We ran HSE06@PBE on InGa<sub>5</sub>N<sub>6</sub> (space group #8) (+4.5% isotropic strain within the (001) plane) and found that its calculated band gap E<sub>g</sub> is 1.92 eV. We ran DFT (PBEsol) on La<sub>2</sub>CoTiO<sub>6</sub> (space group #123) and found that its lattice parameter a is 3.873 Å, its lattice parameter c is 7.578 Å, its density is 7.022 g/cm³ and its average nearest-neighbor distance ⟨d<sub>NN</sub>⟩ is 2.050 Å. When B<sub>2</sub>NP (space group #115) is calculated with WC, the calculated smallest direct gap is 0.327 eV. When Ta3Al5 (space group Pmmm) (-1.2% biaxial strain in the (010) plane) is calculated with r2SCAN meta-GGA, the d<sub>max</sub> from Al to its first coordination shell is 2.990 Å and the (010) out-of-plane strain is 1.340 %. When ordered Mg<sub>0.5</sub>Cd<sub>0.5</sub>Se (space group #156) is calculated with DFT (PBEsol), the volume per atom is 27.1 Å3/atom. We ran Stillinger-Weber (force field) on Cd3S2Se (space group P3m1) (-3% biaxial strain in the (0001) plane) (remark: without LO-TO splitting) and found that its highest Γ-point phonon frequency is 385 cm⁻¹. We ran DFT (PBEsol) on NiAg3 (space group Pmm2) and found that its E<sub>form</sub> is 0.19 eV atom⁻¹. When FePSe<sub>3</sub> (space group #148) (-1.2% isotropic strain within the (0001) plane) is calculated with r2SCAN+rVV10 (remark: doubtful), the calculated smallest direct gap is 0.386 eV. As measured, unstrained FePSe3 (rhombohedral, R-3) has an optical gap of 1.3 eV. When Na2Mg2CS (space group P4mm) (+1.5% biaxial strain in the (001) plane) is calculated with HSE06@PBE, the calculated smallest direct gap is 1.567 eV. We ran r2SCAN+rVV10 on Pb3SO6 (space group Cmcm) and found that its volume per atom is 17.3 Å3/atom. Experiment gives Pb3SO6 (P21/m) a volume of 16.23 Å³/atom (diffraction). When Cd3Bi2 (space group Pn-3m) is calculated with PET-OMAD-S (machine-learned potential), the volume per atom is 32.6 Å3/atom. When ordered Ga<sub>0.5</sub>Al<sub>0.5</sub>N (space group #6) is calculated with DFT (PBE), the electron band mass is 0.29 m_0. We ran DFT (PBE) on Ge5STe4 (space group I4/mmm) and found that its E<sub>form</sub> is -0.06 eV atom⁻¹. When a 2D sheet of Sb<sub>2</sub>Te<sub>3</sub> is calculated with MACE-MPA-0 (machine-learned potential) (remark: without LO-TO splitting), the highest Γ-point phonon frequency is 172 cm⁻¹. When CdHgMg3Se5 (space group Imm2) is calculated with PET-MAD-S 1.6 (machine-learned potential), the E<sub>form</sub> is -1.08 eV atom⁻¹. We ran DFT-LDA on ε-FeSi (space group P213) (at 4 GPa) and found that its lowest zone-center optical phonon frequency (negative if imaginary) is 219.0 cm⁻¹. When Cd<sub>5</sub>ZnO<sub>6</sub> (space group #164) (+4.5% isotropic strain within the (0001) plane) is calculated with PBE+D4, the volume per atom is 13.3 Å3/atom. When ordered In<sub>0.5</sub>Ga<sub>0.5</sub>Se<sub>0.5</sub>Te<sub>0.5</sub> (space group #187) is calculated with optB88-vdW (remark: doubtful), the shear modulus (VRH average) is 13.83 GPa, the VRH-averaged elastic modulus E is 35.25 GPa, the elastic modulus C<sub>11</sub> is 60.29 GPa, the elastic modulus C<sub>12</sub> is 18.43 GPa, the elastic modulus C<sub>13</sub> is 12.75 GPa and the elastic modulus C<sub>33</sub> is 35.21 GPa. We ran PW91 on ordered In<sub>0.5</sub>Ga<sub>0.5</sub>P (space group #156) and found that its volume per atom is 23.7 Å3/atom. When cubic BaZrO<sub>3</sub> is calculated with DFT (PBE), the volume per atom is 15.1 Å3/atom. When it is measured, the volume is 14.73 Å³/atom (diffraction). We ran PW91 on HfCoSi<sub>4</sub> (space group #38) (remark: doubtful: it includes the strain energy of another functional's geometry) and found that its E<sub>form</sub> is -0.21 eV atom⁻¹. When Cs<sub>2</sub>LiFeF<sub>6</sub> (space group #164) is calculated with PBE+U, the shear modulus (VRH average) is 9.76 GPa, the VRH-averaged elastic modulus E is 26.04 GPa, the elastic modulus C<sub>11</sub> is 45.32 GPa, the elastic modulus C<sub>12</sub> is 20.21 GPa, the elastic modulus C<sub>13</sub> is 7.61 GPa and the elastic modulus C<sub>33</sub> is 75.50 GPa. When NbMoS<sub>4</sub> (space group #187) (-1% [11-20] uniaxial strain) is calculated with DFT-LDA, the average DOS within approximately ±0.2 eV of the Fermi level is 0.429 states/eV per atom. When Hg2STe (space group P3m1) is calculated with DFT (PBEsol), the bulk elastic modulus is 48 GPa.